First-principles data

| crystal | space group | system | expt. | method | remark | result |
|---|---|---|---|---|---|---|
| Cs4 O6 Sr1 | #187 | - | - | r²SCAN | - | calculated density 3.84 g/cm^3; energy above the convex hull of competing phases 274 meV/atom; cohesive energy per atom 3.11 eV atom⁻¹ |
| Ni1 Ta1 W3 | #129 | - | - | GGA-PBE | - | net spin moment 0.00 Bohr magnetons per atom |
| Tl3BO3 (thallium(I) orthoborate) | #176 | - | - | r²SCAN+rVV10 | - | formation energy per atom -1.46 eV atom⁻¹ |
| Co2 Li2 O12 S3 | #5 | element: Li | - | r²SCAN+U | - | energy relative to competing phases after complete removal of lithium 47 meV/atom |
| Mn6Pt9Ga4 | C2/m | - | - | r²SCAN | - | largest site-resolved magnetic moment 4.07 μB; spontaneous magnetization 0.00 T; absolute spin polarisation at the Fermi level 0.0 %; energy gain of the FM state over the most stable alternative spin configuration -75 meV per magnetic atom |
| I6 K2 Ni1 | #128 | - | - | r²SCAN+rVV10 | - | net spin moment 0.22 Bohr magnetons per atom |
| F8 H2 Mn5 | #60 | - | - | r²SCAN+U | - | net spin moment 0.00 Bohr magnetons per atom |
| Hg2 P2 Se6 | #15 | - | density = 6.2 g/cm³ (monoclinic, calculated from X-ray cell) | HSE06+D3 | - | calculated smallest direct band-gap energy E_g,dir 1.94 eV; calculated density 6.37 g/cm^3; energy above the convex hull of competing phases -36 meV/atom |
| Br4 Li2 Ni1 | #65 | - | - | r²SCAN | - | formation energy per atom -1.29 eV atom⁻¹ |
| I2 Pb3 S2 | #12 | - | - | rev-vdW-DF2 | - | net spin moment 0.00 Bohr magnetons per atom |
| TiBr3 (titanium(III) bromide) | #2 | - | - | r²SCAN+rVV10 | - | net spin moment 0.00 Bohr magnetons per atom |
| KCr2Si2O8 | Cm | - | - | r²SCAN | the magnetic order is undecided | net spin moment 0.38 Bohr magnetons per atom |
| Hf3 Ir2 Pt13 Sn2 | #123 | - | - | GGA-PBE | - | formation energy per atom -0.75 eV atom⁻¹ |
| As1 Cs1 Sr1 | #129 | - | - | r²SCAN+rVV10 | - | formation energy per atom -1.02 eV atom⁻¹ |
| CsRbPb2I6 | Fm-3m | - | - | r²SCAN+rVV10 | - | calculated density 4.70 g/cm^3; energy above the convex hull of competing phases 79 meV/atom; cohesive energy per atom 2.75 eV atom⁻¹ |
| EuGa2H8 | C2/m | - | - | r²SCAN | - | net spin moment 0.64 Bohr magnetons per atom |
| Tl7Fe2F11 | Amm2 | - | - | r²SCAN+U | - | calculated density 7.84 g/cm^3; energy above the convex hull of competing phases 36 meV/atom |
| Hf1 Ni9 Ti2 | #194 | - | - | r²SCAN | - | calculated density 9.42 g/cm^3; energy above the convex hull of competing phases 17 meV/atom; cohesive energy per atom 5.26 eV atom⁻¹; DOS at E_F 0.26 per eV per atom |
| As1 La3 Sb3 Y2 | #193 | - | - | r²SCAN | - | mean atomic volume 29.6 Å³/atom |
| HgIn2Se4 | I-4 | - | - | r²SCAN+rVV10 | - | modulus of rigidity 16 GPa; elastic modulus 41 GPa |
| FeCrWO6 | Cmmm | - | - | GGA-PBE | - | formation energy per atom -1.83 eV atom⁻¹ |
| B2 Ba2 Ca1 O6 | #12 | - | - | r²SCAN | - | formation energy per atom -3.10 eV atom⁻¹ |
| Na2 Pt1 Te1 | #63 | - | - | rev-vdW-DF2 | - | net spin moment 0.00 Bohr magnetons per atom |
| Lu2Hf2O7 (lutetium hafnate) | #1 | spin polarisation off | - | r²SCAN | - | formation energy per atom -3.81 eV atom⁻¹ |
| Hf4B2O | P-3m1 | - | - | r²SCAN | - | net spin moment 0.00 Bohr magnetons per atom |
| SrAg2Si2 | I4/mmm | - | volume = 20.11 Å³/atom (diffraction) | r²SCAN | - | mean atomic volume 20.2 Å³/atom |
| Ga3 In1 N2 O3 | #186 | - | - | r²SCAN | - | modulus of rigidity 91 GPa; elastic modulus 237 GPa |
| LaMgGa | P-62m | (11-21) surface | - | r²SCAN | - | γ_surf 0.98 J/m2 |
| Ga1 Pt2 Sc1 | #225 | - | - | GGA-PBE | - | mean atomic volume 16.5 Å³/atom |
| SnSe2 (stannic selenide) | #166 | - | SnSe2 (P-3m1): formation enthalpy = -120 kJ/mol (298 K, thermochemical tables) | r²SCAN+rVV10 | - | formation energy per atom -0.44 eV atom⁻¹ |
| F1 O5 V3 | #31 | - | - | GGA-PBE | - | largest site-resolved magnetic moment 1.08 μB; spontaneous magnetization 0.50 T; absolute spin polarisation at the Fermi level 100 %; energy gain of the FM state over the most stable alternative spin configuration 36 meV per magnetic atom |
| Li5 Rh6 Ru4 Si5 | #139 | - | - | r²SCAN | - | calculated density 8.35 g/cm^3; cohesive energy per atom 5.11 eV atom⁻¹; DOS at E_F 0.51 per eV per atom |